Simulation summary

According to DFT-PBEsol, Na₃BN₂ (P2₁/c) has a mean atomic volume of 13.7 A^3/atom. Experimentally, it has a volume of 13.87 Å³/atom (diffraction).

According to SCAN, CaCl2 (P42/mnm) has a directionally averaged hole effective mass (harmonic mean) of 2.067 m0.

According to DFT-PBE, Ge3Hf3N8 (P-6) (at 10 GPa) has a mean atomic volume of 13.7 A^3/atom.

According to HSE06@PBE, lisitsynite (KBSi₂O₆) has a calculated minimum vertical band gap of 7.425 eV.

According to GLLB-SC, ScAlN2 (P3m1) (-3.6% uniaxial strain along [11-20], other dimensions held) has a directionally averaged hole effective mass (harmonic mean) of 7.165 m0.

At the DFT-PBEsol level, MoW₆ (Fmmm) (biaxially strained by +1% in the (010) plane) shows a calculated energy gap of 0.00 eV.

At the DFT-r2SCAN level, Mg₂GeSnO₆ (R3) shows a mass density of 5.333 g/cm3, an average nearest-neighbor distance of 1.950 Å, an a-axis lattice constant of 5.115 Å, a c-axis lattice parameter of 13.85 Å and a mean bond length between the Sn site and its 6 nearest neighbours of 2.068 Å.

According to GW (G₀W₀@PBE), LiAlS₂ (lithium aluminum disulfide) (P3m1) has a calculated minimum vertical band gap of 3.221 eV.

At the PET-OMat-S (machine-learned potential) level, Li₅AuCl₆ (R3) shows a mean atomic volume of 21.9 A^3/atom.

At the DFT-r2SCAN level, MnSiN₂ (manganese silicon nitride) (Pna2₁) shows a mean atomic volume of 10.7 A^3/atom. In the lab, it shows a volume of 10.83 Å³/atom (diffraction).

At the PET-OMAD-S (machine-learned potential) level, Ta₄Si₃Ge (Cmmm) (remark: without LO-TO splitting) shows a highest-frequency Γ mode without LO–TO splitting of 391 cm^-1.

According to r2SCAN0, GaScYN₃ (Imm2) has a calculated minimum vertical band gap of 3.837 eV.

According to DFT-r2SCAN, CdHg3S3Te (Pmm2) has a near-Fermi-level density of states (DOS, window half-width ≈ 0.2 eV) of 0.336 states/eV per atom.

According to HSEsol, AlSc₂N₃ (P4/mmm) has a calculated energy gap of 1.01 eV.

According to DFT-r2SCAN, SnSiO₄ (Cc) has an a-axis lattice constant of 9.656 Å, a unit-cell edge length b of 5.031 Å, a c-axis lattice parameter of 8.874 Å, a mass density of 3.580 g/cm3, an average nearest-neighbor distance of 1.670 Å and a conventional-cell β of 114.9 degrees.

At the DFT-PBEsol level, W₂GeSi₃ (Amm2) (biaxially strained by +3% in the (100) plane) shows an a-axis lattice constant of 4.516 Å, a unit-cell edge length b of 4.704 Å, a c-axis lattice parameter of 8.141 Å, a mass density of 10.07 g/cm3, an average nearest-neighbor distance of 2.617 Å and a d_min(W–first shell) of 2.599 Å.

At the DFT-r2SCAN level, Hf₄N₃ (I4/mmm) (biaxially strained by -1% in the (001) plane) shows a perpendicular strain ε_⊥ along the (001) normal of 0.701 %.

At the DFT-r2SCAN level, SrLaAlO4 (I4mm) shows a mean atomic volume of 12.7 A^3/atom.

At the DFT-PBE level, L10 TiGa (P4/mmm) (+2.4% biaxial strain in the (001) plane) shows a near-Fermi-level density of states (DOS, window half-width ≈ 0.2 eV) of 0.802 states/eV per atom, an average v_F of 3.943 10⁵ m/s, an elastic strain energy of 8.306 meV atom⁻¹ and a mean in-plane stress (negative in compression) of 3.614 GPa.

According to DFT-r2SCAN, PdW₂NbSi₅ (Cm) has a mean bond length between the Pd site and its 10 nearest neighbours of 2.792 Å.

At the DFT-PBEsol level, Mo6CaS8 (R-3) (+1.6% uniaxial strain along [0001], other dimensions held) shows an average nearest-neighbor distance of 2.431 Å, a d_min(Mo–first shell) of 2.391 Å and a maximum first-shell bond length around molybdenum of 2.755 Å.

At the DFT-PBE level, Ca₂H₂ClBr (P4mm) (remark: doubtful) shows a directionally averaged hole effective mass (harmonic mean) of 2.060 m0.

According to DFT-r2SCAN, W3Sb7 (Im-3m) has a near-Fermi-level density of states (DOS, window half-width ≈ 0.4 eV) of 0.785 states/eV per atom.

According to HSE06@PBE, GeSnO₄ (P2₁/c) (biaxially strained by +1.6% in the (001) plane) has a calculated energy gap of 2.32 eV.

At the PET-OMAD-S+D3(BJ) (machine-learned potential) level, LiNaH₂ (P4/mmm) (biaxially strained by +2% in the (001) plane) shows an elastic strain energy of 1.553 meV atom⁻¹ and a mean in-plane stress (negative in compression) of 1.079 GPa.

At the optB88-vdW level, AlGaP₂ (P3m1) (under uniaxial strain of -0.75% in the [11-20] direction) shows a conduction-band effective mass of 0.36 m0.

According to DFT-PBE, ZnPbS₂ (R-3m) has an a-axis lattice constant of 3.893 Å, a c-axis lattice parameter of 19.56 Å, a mass density of 6.536 g/cm3, an average nearest-neighbor distance of 2.701 Å, a d_min(Zn–first shell) of 2.616 Å and a maximum first-shell bond length around zinc of 2.616 Å.

According to GW (G₀W₀@PBE), Sn₂TiS₄Se₂ (P-3m1) (remark: doubtful: the step to a band edge, which was taken from another method's bands, may not hold here) has a calculated energy gap of 1.28 eV.

According to PET-OMat-S (machine-learned potential), NbTi₂Hf₂N₅ (R3m) (+1% (0001) biaxial strain, out-of-plane dimension fixed) has an elastic strain energy of 3.937 meV atom⁻¹ and a mean in-plane stress (negative in compression) of 5.707 GPa.

At the PW91 level, a two-dimensional (2D) nanosheet of Bi₂SnTe₄ shows a calculated minimum vertical band gap of 1.045 eV.

According to MACE-MPA-0 (machine-learned potential), Cu₃Mg₃As₄ (P-43m) has a ΔH_f of -0.18 eV/atom.

According to PET-MAD-S 1.6 (machine-learned potential), ZnCl2 (Pnnm) has a mean atomic volume of 20.9 A^3/atom. In the lab, ZnCl2 (P21/c) shows a volume of 25.10 Å³/atom (diffraction).